Calculations on GaSnBr5 (Immm) with SevenNet-l3i5 (machine-learned potential) yield an E_form of -0.74 eV per atom. Calculations on CN6O (Pnma) (at 1 GPa) with PET-MAD-S 1.6+D3(BJ) (machine-learned potential) yield a V/N of 12.3 Å3/atom. As measured, CN6O (Pnma) at ambient pressure has a volume of 13.58 Å³/atom (150 K, diffraction).